Calculations on ordered CdMnSe$_{0.5}$Te$_{1.5}$ (P3m1, No. 156) (uniaxial [1$\bar{1}$00] strain of +1.5%) with DFT (PBE) yield a length of lattice vector a of 4.196 Å, a c of 13.62 Å, a calculated density of 6.439 g/cm3, an average nearest-neighbour interatomic distance of 2.884 Å, a min. Mn–1NN distance of 2.767 Å and a first-shell Mn bond distance (max.) of 3.500 Å.

Calculations on ScInC3N6 (R3c) with r2SCAN meta-GGA yield a calculated band gap of 3.21 eV.

Calculations on SnK$_4$Te$_4$ (P$\bar{4}$3m, No. 215) with DFT (PBEsol) (remark: doubtful) yield a directional harmonic mean hole mass ⟨1/m$_h$*⟩⁻¹ of 3.637 m_e.

With DFT (PBE), we obtain for Ru$_3$ScC (Pm$\bar{3}$m, No. 221) a calculated density of 8.848 g/cm3, an average nearest-neighbour interatomic distance of 2.205 Å, a length of lattice vector a of 4.074 Å and a mean Sc-site bond distance (CN = 12) of 2.880 Å. Experimentally, it has a = 4.031 Å (filled Cu3Au type, slightly carbon-deficient ScRu3C1-x, in equilibrium with Ru and C).

With DFT (PBE), we obtain for wurtzite zinc telluride (P6$_3$mc, No. 186) ((0001) in-plane biaxial strain of +0.8%) a length of lattice vector a of 4.395 Å, a c of 7.146 Å, a calculated density of 5.362 g/cm3, an average nearest-neighbour interatomic distance of 2.684 Å, a min. Zn–1NN distance of 2.684 Å and a first-shell Zn bond distance (max.) of 2.689 Å. In experiments on unstrained ZnTe (F-43m), the density is 5.54 g/cm³ (286 K). In experiments on unstrained ZnTe (hexagonal high-temperature form, P63mc), a = 4.31, c = 7.09 Å (high-temperature form, above 430 C).

With DFT (PBE), we obtain for bcc tungsten ((001) in-plane biaxial strain of -4.5%) a calculated density of 19.93 g/cm3, an average nearest-neighbour interatomic distance of 2.714 Å, a min. W–1NN distance of 2.714 Å, a first-shell W bond distance (max.) of 2.714 Å and a strain component in the direction normal to (001) of 4.282 %. When unstrained W (cubic, Im-3m) is measured, the density is 19.3 g/cm³.

Calculations on LaB$_2$ (I4/mmm, No. 139) with PW91 yield a min. optical phonon freq. at Γ (imag. as negative) of 141.8 cm⁻¹.

With PET-OMat-S (machine-learned potential), we obtain for Al$_3$Ga$_3$AsP$_5$ (P1, No. 1) an enthalpy of formation of -0.50 eV atom⁻¹.

Calculations on Sc$_2$H$_3$P$_3$O$_9$ (P6$_3$/m, No. 176) ((0001) in-plane biaxial strain of +3.6%) with DFT (PBE) yield a length of lattice vector a of 8.850 Å, a c of 7.749 Å, a calculated density of 2.084 g/cm3, an average nearest-neighbour interatomic distance of 1.552 Å, a min. O–1NN distance of 1.533 Å and a first-shell O bond distance (max.) of 1.559 Å. When unstrained Sc2H3P3O9 (P63/m) is measured, a = 8.306, c = 7.697 Å (293 K, diffraction).

With DFT-LDA, we obtain for a sheet of SnGeBi4Se8 a conduction band minimum below the vacuum level of 5.06 eV.

With DFT (PBEsol), we obtain for Ge$_3$Hf$_3$N$_8$ (P$\bar{6}$, No. 174) ((0001) in-plane biaxial strain of -2%) a directional harmonic mean hole mass ⟨1/m$_h$*⟩⁻¹ of 1.305 m_e.

Calculations on a 2D form of CaH$_4$ZnO$_4$ (-1% in-plane biaxial strain) with HSE06@PBE yield a calculated band gap of 4.69 eV.

With DFT (PBEsol), we obtain for ordered Sn$_{0.25}$Si$_{0.75}$O$_2$ (P2/m, No. 10) (uniaxial [001] strain of -0.75%) a directional harmonic mean hole mass ⟨1/m$_h$*⟩⁻¹ of 1.298 m_e, a total energy per atom referenced to zero strain of 0.437 meV atom⁻¹ and a uniaxial tensile stress (negative in compression) of -1.894 GPa.

With PET-OMat-S (machine-learned potential), we obtain for Re3B (Cmcm) (-1.5% biaxial strain in the (001) plane) a cell volume per atom of 12.4 Å³ per atom. Measurements on unstrained Re3B (Cmcm) find a volume of 12.21 Å³/atom (diffraction).

With PBE+D3, we obtain for ordered Cd$_{0.75}$Hg$_{0.25}$Te (P3m1, No. 156) a calculated lowest direct bandgap of 0.198 eV. When Cd0.75Hg0.25Te (alloy, F-43m) is measured, the optical gap is 1.03 eV (film, electrodeposited, annealed at 300 C, optical absorption).

With DFT (PBE), we obtain for CeVO4 (I41/amd) (-1.6% biaxial strain in the (100) plane) a c of 6.372 Å, a calculated density of 4.931 g/cm3, an average nearest-neighbour interatomic distance of 1.835 Å, a min. Ce–1NN distance of 2.352 Å, a first-shell Ce bond distance (max.) of 2.493 Å and a strain component in the direction normal to (100) of 0.860 %. As measured, unstrained CeVO4 (wakefieldite, zircon type, I41/amd) has a density of 4.8 g/cm³ (calculated from X-ray cell, natural mineral with small Pb content). As measured, unstrained CeVO4 (zircon, I41/amd) has a = 7.383, c = 6.485 Å (powder, XRD).

Calculations on InAlGaScO$_6$ (R3, No. 146) with DFT-LDA yield a cell volume per atom of 10.3 Å³ per atom.

Calculations on CoNiSi$_4$ (R$\bar{3}$m, No. 166) (P = 1.5 GPa) with r2SCAN meta-GGA yield a cell volume per atom of 12.5 Å³ per atom.

With DFT (PBEsol), we obtain for ordered Ge$_{0.5}$Si$_{0.5}$O$_2$ (Cmmm, No. 65) (uniaxial [100] strain of -1.6%) a directional harmonic mean hole mass ⟨1/m$_h$*⟩⁻¹ of 1.232 m_e, a total energy per atom referenced to zero strain of 3.758 meV atom⁻¹ and a uniaxial tensile stress (negative in compression) of -8.371 GPa.

Calculations on NiAs-type titanium monosulfide with DFT (PBEsol) yield a calculated density of 4.641 g/cm3, an average nearest-neighbour interatomic distance of 2.450 Å, a length of lattice vector a of 3.209 Å, a c of 6.415 Å and a mean S-site bond distance (CN = 6) of 2.450 Å. In the lab, it shows a density of 4.57 g/cm³ (x-ray) and a = 3.3, c = 6.44 Å (NiAs type, X-ray diffraction).

With r2SCAN meta-GGA, we obtain for CaF2-type platinum dialuminide (in the PtGa$_2$ lattice) a min. optical phonon freq. at Γ (imag. as negative) of 230.8 cm⁻¹.

With GFN1-xTB (tight binding), we obtain for Pd (Fm-3m) a cell volume per atom of 15.8 Å³ per atom. In the lab, Pd (Fm-3m) shows a volume of 14.75 Å³/atom (diffraction).

With r2SCAN meta-GGA, we obtain for ReNbSSe$_3$ (P3m1, No. 156) a near-Fermi-level density of states (DOS, window half-width ≈ 0.2 eV) of 0.520 states/eV per atom and a maximum site-projected spin moment of 0.600 μB.

With SCAN, we obtain for InAl3AsSb3 (Cm) a conduction-band effective mass of 0.10 m_e.